DFT results

crystal & space group & case & method & remark & result & measured \\
\hline
ZnCdO2 & Cm & P1 chemical order, 54% hetero-pairs & LDA & doubtful: it includes the strain energy of another functional's geometry & ΔE relative to the Cm ordered structure (58% unlike pairs) 6.177 meV/atom & - \\
rhombohedral Sb2Se3 & R-3m & - & rev-vdW-DF2 & - & bulk modulus 38 GPa & Sb2Se3 (Pnma): bulk modulus 30 GPa (powder, pressure-volume equation of state) \\
TiSiC2 & P3m1 & +3% uniaxial strain along [1-100] & r²SCAN & - & mean transverse normal strain -0.654 % & - \\
AuTm & Pm-3m & - & GGA-PBE & - & maximum spin magnetic moment on a single atom 1.345 μ_B & - \\
AlZrCSi & R3m & - & MS2 & - & D(E) averaged from about 0.2 eV below to about 0.2 eV above EF 0.396 states/eV per atom; Fermi velocity averaged over the Fermi surface 4.809 10⁵ m/s & - \\
Al3PAs2 & I-4m2 & - & GGA-PBEsol & - & bulk modulus 77 GPa & - \\
AgCo3W2 & R-3m & using the Ti2Co3Ag cell parameters & GGA-PBE & - & ⟨dNN⟩ 2.558 angstrom; ⟨d⟩ from the W site to its 16 NNs 2.916 angstrom & - \\
SiAl6 & C2/m & - & PET-OMat-S (machine-learned potential) & - & ΔHf 0.06 eV atom⁻¹ & - \\
HfTaAlC & P-3m1 & - & GGA-PBEsol & - & D(E) averaged from about 0.2 eV below to about 0.2 eV above EF 0.308 states/eV per atom & - \\
PbRbI2Br & P4/mmm & P = 1 GPa & GGA-PBEsol & without LO-TO splitting & highest Γ-point phonon frequency 125 1/cm & - \\
rock-salt ZrC & Fm-3m & - & PET-MAD-S 1.6 (machine-learned potential) & - & cell volume per atom 13.2 Å³/atom & volume 12.98 Å³/atom (298 K, diffraction) \\
Ba2MnMoO6 & I4/mmm & - & GGA-PBE & not the ground state & maximum spin magnetic moment on a single atom 4.216 μ_B & Ba2MnMoO6 (Fm-3m): ordered moment 3.87 μB (for Mn, 1.5 K, neutron powder diffraction) \\